Computed values

1. Pt₂Ni₂CuRu₃ (#69), (001)-plane biaxial strain: -2%: PBEsol+DMFT calculated band gap 0.00 eV
2. InGa₂AlSb₄ (#160): MGGAC electron effective mass 0.16 electron masses
3. Hf₂MoAu (#123): PET-MAD-S 1.6 (machine-learned potential) volume 18.7 Å³ per atom
4. Ga₃Al₂AsSb₄ (#44), +0.75% uniaxial strain parallel to [010]: PET-OMat-S (machine-learned potential) lowest optical phonon at the zone centre (negative if imaginary) 45.21 cm⁻¹
5. Sn5SiO12 (Cm): DFT-PBEsol mean electronic relative permittivity 3.680, long-wavelength refractive index (mean over directions) 1.918
6. BiSbIn₂S₆ (#6): DFT-HSE06 (remark: doubtful: it includes the strain energy of another functional's geometry) energy of mixing from BiInS3 and SbInS3 in the P21/m structure -0.246 meV/atom
7. SnHfSi₂O₇ (#5): MACE-MPA-0 (machine-learned potential) formation energy -2.85 eV per atom
8. ReMoS₃Te (#156), at 3 gigapascals: r2SCAN+D3(BJ) volume 18.2 Å³ per atom
9. TiSe3 (P21/m): rVV10 formation energy -0.78 eV per atom
10. Sc₈Zr₂ZnHg (#139), +2% uniaxial strain parallel to [110]: DFT (LDA) density of states within about 0.4 eV of the Fermi level 1.322 states/eV per atom, energy relative to the unstrained cell 2.343 meV/atom, uniaxial stress, positive in tension 1.453 GPa
11. NiPt₂Au₉ (#12), +3% (001) biaxial strain, out-of-plane dimension fixed: DFT-PBEsol density of states within about 0.4 eV of the Fermi level 0.598 states/eV per atom, energy relative to the unstrained cell 33.75 meV/atom, mean in-plane stress, positive in tension 10.12 GPa
12. ScGaAl₂N₄ (#25), (001)-plane biaxial strain: +4.5%: DSH calculated band gap 4.30 eV
13. MgCd2InPd6Si2 (R3m): DFT-PBEsol (remark: doubtful: the cell and its end members may not have kept one structure) energy of mixing from MgCdPd3Si and CdInPd3Si in the R3m structure 0.192 meV/atom
14. orthorhombic tin(II) sulfide (#62), +2.4% (010) biaxial strain, out-of-plane dimension fixed: DFT-HSE06 calculated band gap 1.59 eV; vs observed: unstrained SnS (orthorhombic, Pnma): band gap 1.09 eV (300 K, direct)
15. K₆OTe₂ (#225): DFT-PBEsol lowest optical phonon at the zone centre (negative if imaginary) 35.07 cm⁻¹, mean electronic relative permittivity 4.332, long-wavelength refractive index (mean over directions) 2.081, birefringence (extraordinary less ordinary index) 0.000
16. Sr₂Mg₃O₅ (#71), -0.8% uniaxial strain parallel to [001]: rigid-ion Morse (force field) energy relative to the unstrained cell 0.432 meV/atom, uniaxial stress, positive in tension -1.328 GPa
17. PdP₂O₆ (#53), -1.5% uniaxial strain parallel to [100]: DFT-HSE06 volume 14.2 Å³ per atom; vs observed: unstrained PdP2O6 (Pmna): volume 13.41 Å³/atom (diffraction)
18. cubic antiperovskite Sr₃NSb, -3% (001) biaxial strain, out-of-plane dimension fixed: HSE12s calculated band gap 0.73 eV; vs observed: Sr3NSb (Pm-3m): optical gap 1.15 eV (at an unstated temperature, by diffuse reflectance, on a powder)
19. Rb₂AsBr₅ (#107): DFT (LDA) volume 33.3 Å³ per atom
20. Nb5Cr (Cmmm): MACE-MPA-0 (machine-learned potential) volume 17.1 Å³ per atom
21. Al₄TiGeO₁₀ (#38), with the lattice vectors of Al₄HfTiO₁₀: DFT-HSE06 (remark: without LO-TO splitting) highest zone-center phonon 857 cm⁻¹
22. MoPd₄ (#87), (001)-plane biaxial strain: +2%: DFT-r2SCAN lattice constant a 6.330 Å, lattice constant c 3.749 Å, density 11.53 g/cm³, mean distance to the nearest neighbour 2.713 Å, shortest distance from Pd to its first shell of neighbours 2.713 Å, longest distance from Pd to its first shell of neighbours 2.913 Å
23. Sc₂GaAlN₄ (#123): LAK electron effective mass 0.32 electron masses
24. La₄Mg₃Ga (#166), at 3 gigapascals: DFT-HSE06 volume 28.1 Å³ per atom
25. Ta₄N₃ (#139), +1.6% uniaxial strain parallel to [001]: DFT (LDA) density of states within about 0.2 eV of the Fermi level 0.324 states/eV per atom, energy relative to the unstrained cell 5.730 meV/atom, uniaxial stress, positive in tension 9.841 GPa
26. Al₅PSb₄ (#82): B3PW91 calculated smallest direct gap 2.594 eV
27. Gd2BiO2 (I4/mmm), +1% biaxial strain in the (001) plane: SCAN+rVV10 density of states within about 0.2 eV of the Fermi level 0.123 states/eV per atom, spin polarisation near the Fermi level -2.34 %, largest spin moment on one atom 6.840 μB
28. Au₃B₂ (#167): DFT (LDA) calculated band gap 0.00 eV
29. TaPt₂SSe₅ (#156), (0001)-plane biaxial strain: +1.6%: DFT (LDA) density of states within about 0.2 eV of the Fermi level 0.306 states/eV per atom
30. Mg2STe (P3m1), +2.25% biaxial strain in the (0001) plane: mTASK calculated band gap 4.53 eV
31. InGa₂Sb₃ (#12): PET-OMAD-S (machine-learned potential) formation energy -0.02 eV per atom
32. Mn3PtAs (P-4m2): DFT-PBEsol density of states within about 0.4 eV of the Fermi level 0.765 states/eV per atom, largest spin moment on one atom 3.280 μB